formula	symmetry	system	functional	remark	result	experiment
double perovskite NaLa₂RuO₆	-	-	HSE06	-	calculated band gap 2.73 eV	-
tetragonal ReFe₄	I4/mmm	-	r2SCAN	-	magnetic moment 1.96 μB/atom	-
orthorhombic Gd₄Mo₄O₁₁	Pbam	-	r2SCAN+U	-	bulk modulus 132 GPa	-
Mn3Fe	P4/mmm	-	r2SCAN	-	volume 13.1 Å³/atom	-
CoTiN	P4/nmm	-	r2SCAN	the magnetic order is undecided	magnetic moment 0.58 μB/atom	-
BaFe4O4(AsO4)2	R3m	-	r2SCAN+U	-	formation energy -1.78 eV/atom	-
orthorhombic AlPO₄	Cmcm	-	r2SCAN	-	volume 9.7 Å³/atom	AlPO4 (P3121): volume = 12.89 Å³/atom (diffraction)
trigonal RhOSe	P3̄m1	-	r2SCAN+rVV10	-	magnetic moment 0.00 μB/atom	-
rhombohedral FeF₃	-	(011̄2)-oriented surface	r2SCAN+U	-	ionization potential 9.60 eV	-
CdI2-type CoBr₂	-	(0001)-oriented surface	r2SCAN+rVV10	-	ionization potential 6.64 eV	-
Ca3SiO5	P63mc	-	r2SCAN	-	density 3.10 g/cm³; energy above competing phases 28 meV/atom; cohesive energy 6.07 eV/atom	Ca3SiO5 (rhombohedral, R3m): density = 3.22 g/cm³
monoclinic SrTa₃O₄	C2/m	-	r2SCAN	-	volume 14.5 Å³/atom	-
tetragonal NbMn₆Al₆Si₈	I4/mmm	-	r2SCAN	-	density 5.20 g/cm³; energy above competing phases 52 meV/atom; cohesive energy 4.33 eV/atom; states at Fermi level 0.06 per eV per atom	-
monoclinic MgZnGa₂O₅	P2/m	treated as non-magnetic	r2SCAN+U	-	volume 10.1 Å³/atom	-
monoclinic Mn₃Ni₃N₂	C2	-	r2SCAN	-	formation energy -0.15 eV/atom	-
orthorhombic SrNb	Pbcm	-	r2SCAN	-	volume 35.6 Å³/atom	-
triclinic La₂(Te₂O₅)(SO₃)(SO₄)	P1	-	r2SCAN+rVV10	-	magnetic moment 0.00 μB/atom	-
orthorhombic YGaO₂	Pmmn	-	r2SCAN	-	magnetic moment 0.00 μB/atom	-
MgMn3Ni4	Im-3m	-	r2SCAN	-	shear modulus 83 GPa; Young's modulus 209 GPa	-
cubic Mn₃Ni₂₄Ge₅	Pm3̄m	-	r2SCAN	-	density 9.05 g/cm³; energy above competing phases 26 meV/atom; cohesive energy 4.60 eV/atom; states at Fermi level 0.60 per eV per atom	-
cubic Ni₃PdH	Pm3̄m	-	PBEsol	-	magnetic moment 0.30 μB/atom	-
trigonal SrPb₂	P3̄m1	-	r2SCAN+rVV10	-	magnetic moment 0.00 μB/atom	-
FeO	C2/c	-	r2SCAN+U	-	density 5.67 g/cm³	FeO (wüstite, NaCl type, Fm-3m): density = 5.7 g/cm³ (iron-deficient Fe1-xO)
tetragonal La₃MnPO₃Te	P4/nmm	-	HSE06	-	calculated band gap 1.93 eV	-